Mg-Co-Ga compound MgCoGa2 in No. 113
functional: PBE
formation energy: -0.2 eV atom⁻¹

PbBiO2F in No. 2, temperature: 300
functional: PET-MAD, anharmonic (SCPH), on a structure that the potential relaxed and DFT didn't
lowest static phonon frequency in the supercell at 300 K (SCPH, machine-learned potential): 8 1/cm
lowest cell-doubling ω_static (SCPH, 300 K, MLIP): 8 1/cm
lowest static optical phonon frequency at Γ, if that mode is polar (SCPH, ML potential, 300 K): 52 1/cm
anharmonicity metric σA (MLFF-based SCPH, T = 300 K): 0.31
vibrational free energy at 300 K from SCPH with a machine-learned potential: -16.3 meV atom⁻¹
onset temperature of phonon stability (SCPH, ML potential): 0.0 K

LiGd2N2 (lithium gadolinium nitride) in No. 129
functional: r²SCAN
ρ_calc: 7.09 g/cm3
decomposition energy ΔEd (compound minus competing phases): 26 meV atom⁻¹
energy of cohesion: 5.24 eV atom⁻¹
DOS at the Fermi level: 0.08 per eV per atom

Li-Ag compound Li7Ag in No. 65
functional: r²SCAN
formation energy: 0.0 eV atom⁻¹

CoF3 in Ibam
functional: r2SCAN+U
ρ_calc: 3.62 g/cm3
decomposition energy ΔEd (compound minus competing phases): 13 meV atom⁻¹
experimental value: CoF3 (phase not stated): density = 3.88 g/cm³ (hexagonal crystals)

Nb-V-Al compound Nb2VAl in No. 131
functional: r²SCAN
calculated energy gap: 0.0 eV

PdAu2O4 in Immm
functional: r2SCAN+rVV10
mean atomic volume: 13 Å³ per atom

LiMgPtSb (lithium magnesium platinum antimonide) in No. 216
functional: r²SCAN
ρ_calc: 8.50 g/cm3
decomposition energy ΔEd (compound minus competing phases): 132 meV atom⁻¹
energy of cohesion: 3.54 eV atom⁻¹
DOS at the Fermi level: 0.08 per eV per atom

K2NiPdF6 (potassium nickel palladium fluoride) in No. 123
functional: HSE06
largest atomic magnetic moment: 1.73 μB
saturation magnetization: 0.00 T

SrAuTeF in No. 67
functional: DD-r2SCANH with spin-orbit coupling
calculated energy gap: 1.9 eV

BaBePH in No. 156
functional: r²SCAN
frequency of the most intense infrared-active mode: 1055 1/cm
IR intensity of the strongest mode: 2216 km/mol per formula unit
total IR intensity per unit volume: 80.64 km/mol per Å³
ratio of strongest-line to total infrared intensity (I_max/I_tot): 39 %
ω_max(Γ) without LO-TO splitting: 1522 1/cm

PoSe2 in No. 164
functional: vdW-DF-cx
calculated ΔE (lowest direct gap − fundamental gap, free-standing 1L): 0.40 eV
ionisation energy of a free-standing layer: 6.08 eV
vacuum level difference across the freestanding monolayer: 0.00 eV
calculated Eg(monolayer) − Eg(bulk): 0.78 eV
net sheet magnetisation of a free-standing layer: 0 μB per nm²

Li3Mg2IrO6 in C2/m
functional: r²SCAN
calculated energy gap: 0.3 eV

CsRbHgCl4 (cesium rubidium mercury chloride) in No. 40
functional: r2SCAN+rVV10
formation energy: -1.7 eV atom⁻¹

Mn-Co-Ni-Ga compound MnCoNi3Ga4 in No. 123
functional: r²SCAN
remark: the magnetic order is undecided
largest atomic magnetic moment: 3.67 μB
saturation magnetization: 0.51 T
absolute spin polarisation at the Fermi level: 16 %
lowest energy among non-FM spin configurations, referenced to FM: 3 meV per magnetic atom

Cd2CrVO6 (cadmium chromium vanadium oxide) in No. 14
functional: r²SCAN
largest atomic magnetic moment: 2.26 μB
saturation magnetization: 0.00 T
lowest energy among non-FM spin configurations, referenced to FM: -33 meV per magnetic atom

Li2CoOS in No. 123
functional: r²SCAN
largest atomic magnetic moment: 2.31 μB
saturation magnetization: 0.00 T

KAgHgS2 (potassium silver mercury sulfide) in No. 119
functional: r²SCAN
ρ_calc: 5.61 g/cm3
decomposition energy ΔEd (compound minus competing phases): 86 meV atom⁻¹
energy of cohesion: 2.56 eV atom⁻¹

Nb-V compound NbV2 in No. 227
functional: PBEsol, quasi-harmonic to first order
average linear thermal expansion coefficient at 300 K (PBEsol): 6.5 ×10⁻⁶ K⁻¹
average linear thermal expansion coefficient from 300 to 1000 K calculated with PBEsol: 7.0 ×10⁻⁶ K⁻¹
Grüneisen γ (PBEsol, 300 K): 1.42

Zr2FeP2 in P-3m1
functional: r2SCAN+rVV10
formation energy: -1.2 eV atom⁻¹

Ti-Ag compound Ti2Ag in No. 139
functional: the RPA on formation and cohesion (on PBEsol's orbitals)
remark: from hcp Ti
ACFDT-RPA formation energy: -0.08 eV atom⁻¹
experimental value: formation enthalpy = -6.901 kJ/mol (powder, direct synthesis calorimetry)

ThIr2B2 (thorium iridium boride) in No. 180
functional: r²SCAN
mean atomic volume: 15 Å³ per atom

Sc-Re-Sn compound ScReSn4 in No. 140
functional: r²SCAN
net spin moment: 0.0 μ_B/atom

orthorhombic CsSnBr3 in No. 62
functional: HSE06
calculated smallest valence-to-conduction band separation at the same k-point: 1.19 eV